1. 2H-GaS: r2SCAN+D4 magnetic moment 0.00 μB per atom
2. Ba2MnTeO6 (Fm-3m): HSE06 magnetic moment 0.00 μB per atom
3. KMg3Ga8 (P3m1), NM calculation: r2SCAN volume 22.4 Å³ per atom
4. B2 ZrPt, (110) surface plane: r2SCAN surface energy 1.31 J/m²
5. Ca7ZnSn16O40 (Fmm2): HSE06 formation energy -1.94 eV per atom
6. Ca2PtCu (P21/m), (100) surface plane: r2SCAN work function 2.42 eV
7. ordered Ga0.5Al0.5Sb (R3m), v_Al⁰, Al-rich: r2SCAN+rVV10 formation energy 2.74 eV
8. beta′-LiNiPO4: r2SCAN+U magnetic moment 0.00 μB per atom
9. Zr5As2Te4 (C2/m): r2SCAN density 6.71 g/cm³, energy above competing phases 1 meV/atom, cohesive energy 5.11 eV/atom, states at Fermi level 0.57 per eV per atom
10. BaGe (Cmcm): r2SCAN+rVV10 volume 32.4 Å³ per atom; vs measured: volume = 32.45 Å³/atom (diffraction)
11. Pb2Pa2O7 (Fd-3m): r2SCAN electronic permittivity by r2SCAN 5.26
12. Zr6Mn7 (C2/m), (001) surface: r2SCAN work function 3.45 eV